{"compound": "SrAl₂O₄", "space_group": "P2₁", "method": "r²SCANh", "formation enthalpy [eV per atom]": -3.35, "measured": "formation enthalpy -2325 kJ/mol (298 K, Barin's thermochemical tables)"}
{"compound": "Sr₂Hg₅In", "space_group": "Pmmn", "method": "r²SCAN", "formation enthalpy [eV per atom]": -0.45}
{"compound": "Be₂SnSiAs₄", "space_group": "I4̄", "method": "r²SCAN", "formation enthalpy [eV per atom]": -0.26}
{"compound": "CaGe₂O₅", "space_group": "Pbca", "method": "r²SCAN", "formation enthalpy [eV per atom]": -2.21}
{"compound": "Cs₃InO₃", "space_group": "P2₁/c", "method": "HSE", "formation enthalpy [eV per atom]": -1.32}
{"compound": "Mg₄NbRh₄Ga", "space_group": "R3̄m", "method": "r²SCAN", "formation enthalpy [eV per atom]": -0.48}
{"compound": "GdAs₂₃Te₁₂Se₂₄", "space_group": "Cm", "method": "r²SCAN+D3", "formation enthalpy [eV per atom]": -0.15}
{"compound": "Zn₄BeS₅", "space_group": "I4̄m2", "method": "r²SCAN", "formation enthalpy [eV per atom]": -1.01}
{"compound": "Gd8V7O24", "space_group": "P-1", "method": "r²SCAN", "formation enthalpy [eV per atom]": -3.26}
{"compound": "Nb₃InC₂", "space_group": "P6₃/mmc", "method": "r²SCAN", "formation enthalpy [eV per atom]": -0.59}
{"compound": "In(SeO₄)(OH)", "space_group": "P2₁/c", "method": "HSE06+D3", "formation enthalpy [eV per atom]": -1.06}
{"compound": "Tl23Cu8MoBr48", "space_group": "P1", "method": "r²SCAN+U+rVV10", "formation enthalpy [eV per atom]": -0.72}
{"compound": "DyAl₃C₃", "space_group": "Pnma", "method": "r²SCAN+rVV10", "formation enthalpy [eV per atom]": -0.46}
{"compound": "HfZnP₂", "space_group": "P3m1", "method": "HSE", "formation enthalpy [eV per atom]": -0.74}
{"compound": "Mg₂SiO₄", "space_group": "R3̄", "method": "HSE", "formation enthalpy [eV per atom]": -2.91, "measured": "Mg2SiO4 (forsterite, Pnma): formation enthalpy -2175.7 kJ/mol (298 K)"}
{"compound": "SnO(SO₄)", "space_group": "C2/c", "method": "r²SCAN", "formation enthalpy [eV per atom]": -1.50}